Simulation summary

formula, space group, case, method, remark, result, measured
Hf2RhPdSnAs, No. 160, -, r2SCAN meta-GGA, -, bulk modulus K 148 GPa, -
Mg5RhPd5Bi, Pmmm, (001) surface, r2SCAN meta-GGA, "on (001), S next to Pd, H to Mg and Pd", "E_ads(dissociated H2S, adjacent fragments, r2SCAN) -0.18 eV", -
Ba16W7PoO40, No. 8, -, HSE06 hybrid DFT, -, volume per atom 15.5 Å3/atom, -
calcium telluride, No. 194, -, r2SCAN+rVV10, -, electron effective mass for density of states calculations 0.88 m₀; hole density-of-states effective mass 0.46 m₀; smallest splitting between the lowest and next conduction bands near the conduction band minimum 0.36 eV; m*e along the lightest axis 0.29 m₀; maximum directional electron effective mass 0.78 m₀; splitting between the spin-up and spin-down conduction band minima 0.00 eV, -
Sc3Hf4Co4Cu3Sn3Sb4, Imm2, "(170) surface, no spin", r2SCAN meta-GGA, may be polar, E_surf 1.82 J/m², -
YCuF4, No. 88, -, r2SCAN meta-GGA, -, volume per atom 13.1 Å3/atom, -
lithium phosphate, No. 121, -, r2SCAN meta-GGA, -, enthalpy of formation -2.57 eV atom⁻¹, Li3PO4 (phase not stated): formation enthalpy = -2095.8 kJ/mol (298.15 K)
trigonal tellurium, No. 152, -, "derived from HSE06, and from the study of doping limits (r2SCAN+rVV10, against HSE06's band edges)", -, energy difference between the n-type and p-type doping limits 1.35 eV, -
Cs2B3ON3, No. 150, (0001) slab, r2SCAN meta-GGA, -, E_surf 0.03 J/m², -
beryllium silicon nitride, No. 29, -, "a calculation of effective masses (r2SCAN on HSE06's structure, without spin-orbit coupling)", -, splitting between the spin-up and spin-down conduction band minima 0.00 eV; interband spacing to the next-higher band at the electron band edge 0.78 eV; smallest separation ΔE_min to the next band for near-edge hole states 0.00 eV; minimum eigenvalue of the hole effective-mass tensor 1.27 m₀; maximum eigenvalue of the hole effective-mass tensor 2.51 m₀; absolute VBM offset between spin channels 0.00 eV, -
TiV5W3Ag, No. 51, (001) slab, r2SCAN meta-GGA, -, work function φ 4.11 eV, -
LiCaAs, P4/nmm, -, r2SCAN+rVV10, -, bulk modulus K 49 GPa, -
Ag8Mg3PdSi4Se16, No. 115, -, HSEsol, -, magnetization M 0.06 Bohr magnetons per atom, -
KNiCr4S8, No. 12, -, r2SCAN meta-GGA, the magnetic order is undecided, magnetization M 0.00 Bohr magnetons per atom, -
Ta2C3, No. 220, (321) slab, r2SCAN meta-GGA, perhaps lowered by a distortion, E_surf 1.07 J/m², -
LiCuP2N4, No. 82, (102) slab, r2SCAN meta-GGA, may be polar, E_surf 2.13 J/m², -
Li2FeO3, C2/m, -, r2SCAN+U, -, D_calc 3.80 g/cc; ΔE vs. competing phases 1 meV/atom, -
Sr15Ti16SnO48, No. 107, -, r2SCAN meta-GGA, -, calculated band gap 1.77 eV, -
InAl4N5, No. 36, -, evGW0 from r2SCAN, -, Eg^dir (evGW₀) 4.87 eV, "Al0.8In0.2N (alloy, P63mc): band gap = 4.44 eV (film, in the basal plane, 300 K, spectroscopic ellipsometry)"
Hf5ZrS8, No. 6, (101) slab, "BEEF-vdW, on RPBE's structures", -, energy of adsorption Ead of hydrogen at the BEEF-vdW level -1.05 eV, -
potassium trimolybdate, No. 62, -, r2SCAN meta-GGA, -, volume per atom 15.0 Å3/atom, K2Mo3O10 (C2/c): volume = 16.02 Å³/atom (diffraction)
Ba4PtO6, No. 167, -, HSE06 hybrid DFT, -, calculated Eg^dir 3.54 eV; calculated E_gap with SO coupling 3.41 eV, -
Hf3Zn5, No. 166, -, r2SCAN meta-GGA, -, magnetization M 0.32 Bohr magnetons per atom, -
MgAs2O6, No. 162, -, r2SCAN+rVV10, -, enthalpy of formation -1.84 eV atom⁻¹, -
Hf15Ni29CdAl15, No. 82, -, r2SCAN meta-GGA, -, volume per atom 14.0 Å3/atom, -
CoGa2Al6, No. 189, -, r2SCAN meta-GGA, -, enthalpy of formation -0.12 eV atom⁻¹, -
titanium monosilicide, No. 198, (210) slab, r2SCAN meta-GGA, -, work function φ 3.73 eV, -
LaRu2Si, No. 63, -, r2SCAN meta-GGA, −1.29 eV and −1.05 eV on other faces, meta-GGA (r2SCAN) adsorption energy for *N -1.47 eV, -
MnFeCo, No. 11, (013) slab, r2SCAN meta-GGA, -, E_surf 2.27 J/m², -
LiSi2BO6, No. 5, -, r2SCAN meta-GGA, -, volume per atom 10.6 Å3/atom, LiSi2BO6 (P21): volume = 11.12 Å³/atom (diffraction)
Tl4Au3Te4, No. 12, (11-1) slab, r2SCAN+rVV10, -, work function φ 4.74 eV, -
Li3Ta3O8, R-3m, -, r2SCAN meta-GGA, -, enthalpy of formation -2.69 eV atom⁻¹, -